DFT results

## HgGa4As4Se (space group R3m)
DFT (r2SCAN) results
enthalpy of formation: -0.41 eV per atom

## Li2O (space group P42/mnm)
SevenNet-l3i5 (machine-learned potential) results
enthalpy of formation: -1.77 eV per atom
experiment: Li2O (Fm-3m): formation enthalpy = -598 kJ/mol (298 K, Kubaschewski thermochemical tables)

## Sr2Ni3 (space group P-3m1)
AM05 results
enthalpy of formation: -0.05 eV per atom

## Mg7S5SeTe (space group R3m)
DFT-LDA results
remark: doubtful: it includes the strain energy of another functional's geometry
enthalpy of formation: -1.45 eV per atom

## Ti4MoSi3 (space group Cmmm)
DFT (r2SCAN) results
enthalpy of formation: -0.55 eV per atom

## Ag7Tl (space group Fm-3m)
DFT (r2SCAN) results
enthalpy of formation: 0.05 eV per atom

## Cr4IrCoSi2 (space group P-4m2)
DFT (PBEsol) results
remark: doubtful
enthalpy of formation: -0.26 eV per atom

## Ti4AuAsC2 (space group P-6m2)
RPA@r2SCAN results
enthalpy of formation: -0.79 eV per atom

## Co3Mn (space group P-6m2)
SevenNet-0 (machine-learned potential) results
enthalpy of formation: 0.03 eV per atom

## AgAlS2 (space group R3m)
DFT (PBEsol) results
enthalpy of formation: -0.72 eV per atom

## RuSn2 (space group I4/mcm)
r2SCAN+SOC results
enthalpy of formation: -0.09 eV per atom

## In4PAs2Sb (space group P-4m2)
WC results
remark: doubtful: it includes the strain energy of another functional's geometry
enthalpy of formation: -0.15 eV per atom

## MgPd5Cu2 (space group I4/mmm)
r2SCAN+rVV10 results
enthalpy of formation: -0.28 eV per atom

## Cd3SnS3Te (space group Amm2)
hybrid DFT (HSE06) results
remark: doubtful: it includes the strain energy of another functional's geometry
enthalpy of formation: -0.44 eV per atom

## Cu6Ga (space group R-3m)
BEEF-vdW results
enthalpy of formation: -0.03 eV per atom

## CaMgV4O10 (space group Amm2)
DFT (r2SCAN) results
enthalpy of formation: -2.77 eV per atom

## YPd2Ge2 (space group P4/nmm)
DFT (PBEsol) results
enthalpy of formation: -0.83 eV per atom

## HgInPS (space group R3m)
PBEsol+D3(BJ) results
remark: doubtful: it includes the strain energy of another functional's geometry
enthalpy of formation: -0.24 eV per atom

## HfWS3Se (space group R3m)
DFT-LDA results
remark: doubtful: it includes the strain energy of another functional's geometry
enthalpy of formation: -1.14 eV per atom

## MgNi2Zn3Si2 (space group P3m1)
DFT (PBEsol) results
enthalpy of formation: -0.28 eV per atom

## GaAl3P2As2 (space group Cmm2)
MS1 results
enthalpy of formation: -0.61 eV per atom

## CuMnZrS4 (space group Imma)
DFT (r2SCAN) results
enthalpy of formation: -1.19 eV per atom

## TiSn2Pt2Te10 (space group P3m1)
r2SCAN+rVV10 results
enthalpy of formation: -0.39 eV per atom

## Tl2TeO4 (space group I4/mmm)
SevenNet-0 (machine-learned potential) results
remark: doubtful: it relaxed to a cell whose proportions differ from the given one's by over 8%
enthalpy of formation: -0.90 eV per atom

## ordered Zr0.5Ti0.5N (space group Cm)
r2SCAN+D3(BJ)-ATM results
enthalpy of formation: -1.95 eV per atom

## CsBiTe2 (space group R3m)
DFT (PBEsol) results
enthalpy of formation: -0.61 eV per atom

## Y2Co2CAl2 (space group C2/m)
DFT (PBEsol) results
enthalpy of formation: -0.49 eV per atom

## SrVI4 (space group P2/m)
rev-vdW-DF2 results
enthalpy of formation: -1.34 eV per atom

## InAlB2As4 (space group I-42m)
DFT (r2SCAN) results
enthalpy of formation: -0.02 eV per atom

## AgZn2ScSe4 (space group Pm)
vdW-DF-C09 results
enthalpy of formation: -0.72 eV per atom

## CaCoRuSiGe (space group P4mm)
DFT (r2SCAN) results
enthalpy of formation: -0.55 eV per atom

## RuCo2PtRh2Al6 (space group Pmm2)
DFT (PBEsol) results
enthalpy of formation: -0.85 eV per atom